magnesium germanide (P4/nmm, tetragonal) by MACE-MPA-0 (machine-learned potential) => formation energy -0.2 eV/atom; vs measured: Mg2Ge (Fm-3m): formation enthalpy = -27.53 kcal/mol (298 K)
Ca2RhPdGa (Imm2) by DFT-r2SCAN => formation energy -0.7 eV/atom
Mg$_{4}$GeSn (R-3m, rhombohedral) by PET-OMAD-S (machine-learned potential) => formation energy -0.2 eV/atom
SrCaF2 (R-3m) by DFT-r2SCAN => formation energy -3.1 eV/atom
AgCaScF$_{6}$ (P3, trigonal) by DFT-HSE06 => formation energy -3.4 eV/atom
Zn$_{4}$La (I4/mmm, tetragonal) by DFT-HSE06 (remark: doubtful: it includes the strain energy of another functional's geometry) => formation energy -0.3 eV/atom; vs measured: Zn4La (Cmcm): formation enthalpy = -0.3358 eV/atom (powder, 298 K, solution calorimetry in liquid tin)
NbCu3 (Pm-3m) by WC => formation energy 0.4 eV/atom
TiMoP (Pmmn, orthorhombic) by rVV10 (remark: doubtful: it includes the strain energy of another functional's geometry) => formation energy -0.6 eV/atom